In2AlGaP2Sb2 (Cm)
functional: DFT-LDA
volume: 26.5 Å³ per atom

silver copper antimonide (AgCuSb) (F-43m)
functional: HSE12+SOC
volume: 19.7 Å³ per atom

Ta5V3W2Ru2 (I4mm)
functional: PET-OMat-S (machine-learned potential)
volume: 15.9 Å³ per atom

AsGa6P4Sb (P3m1)
functional: PET-OMAD-S (machine-learned potential)
volume: 21.8 Å³ per atom

Mo7Ge (Pm-3)
functional: rVV10
volume: 16.1 Å³ per atom

WPt3Zn2 (P4/mmm)
functional: GGA-PBEsol
volume: 14.4 Å³ per atom

MoSTe (P-6m2)
functional: r²SCAN+D3(BJ)
volume: 21.3 Å³ per atom

lutetium silver oxide (Lu3AgO6) (P-1)
functional: HSE
volume: 12.9 Å³ per atom

ordered LaNi4Si0.5Ge0.5 (Immm)
functional: HSE
volume: 14.3 Å³ per atom

ordered ScSe0.5Te0.5 (P63/mmc)
functional: r²SCAN-L
volume: 23.1 Å³ per atom

PdAuAg (I4mm)
functional: EAM (force field)
volume: 16.1 Å³ per atom

K3RbTl4S4 (P3m1)
functional: DFT-LDA
volume: 29.9 Å³ per atom

FRb3Se (Pm-3m)
functional: GGA-PBEsol
volume: 30.4 Å³ per atom

LuMo5 intermetallic (P4/mmm), -1% uniaxial strain along [100]
functional: HSE
volume: 16.8 Å³ per atom

Nb5Fe intermetallic (P4/mmm), -0.8% biaxial strain in the (001) plane
functional: r²SCAN+rVV10
volume: 16.7 Å³ per atom

ScTiNi2 intermetallic (P4/mmm)
functional: r²SCAN+rVV10
volume: 14.4 Å³ per atom

copper mercury tin sulfide (Cu2HgSnS4) (I-42m), -2.4% uniaxial strain along [100]
functional: r²SCAN
volume: 21.2 Å³ per atom

TaS2 (R-3m), -0.8% biaxial strain in the (0001) plane
functional: DFT-LDA
volume: 18.3 Å³ per atom
experimental value: unstrained TaS2 (Fmm2): volume 35.06 Å³/atom (diffraction)

lead magnesium sulfide (Pb4MgS5) (R-3m), at 1 GPa
functional: HSE
volume: 24.3 Å³ per atom

AsCdSbSn (R3m), +4.5% uniaxial strain along [0001]
functional: PBEsol+D3(BJ)
volume: 30.7 Å³ per atom

LiNbRhTl intermetallic (F-43m)
functional: MS1
volume: 15.8 Å³ per atom

Pt3In intermetallic (P63/mmc)
functional: r²SCAN
volume: 16.3 Å³ per atom
experimental value: Pt3In (Pm-3m): volume 15.86 Å³/atom (diffraction)

MoNi3 (Pmmm)
functional: r²SCAN+rVV10
volume: 11.6 Å³ per atom
experimental value: MoNi3 (Pmmn): volume 11.90 Å³/atom (diffraction)

Cu2ZnCdV2O8 (C2/m)
functional: r²SCAN
volume: 11.7 Å³ per atom

TaMo2 intermetallic (Cmcm)
functional: PET-OMAD-S (machine-learned potential)
volume: 16.0 Å³ per atom

GeBiSe3 (P-31m)
functional: PET-OMat-S+D3(BJ) (machine-learned potential)
volume: 27.2 Å³ per atom

zirconium hafnium copper nitride (ZrHf2CuN) (P4/mmm)
functional: DFT-LDA
volume: 15.8 Å³ per atom

ordered SnSe1.5Te0.5 (P3m1)
functional: rVV10
volume: 28.5 Å³ per atom

CaLa2Zn3 intermetallic (P4/mmm)
functional: DFT-LDA
volume: 24.2 Å³ per atom

Zr4AgCu intermetallic (Cmmm)
functional: MACE-MPA-0 (machine-learned potential)
volume: 20.5 Å³ per atom

CaY2GeO6 (R-3)
functional: HSE
volume: 12.6 Å³ per atom

ordered Ta0.5Nb0.5W0.5Mo0.5 (I4/mmm)
functional: optPBE-vdW
volume: 17.0 Å³ per atom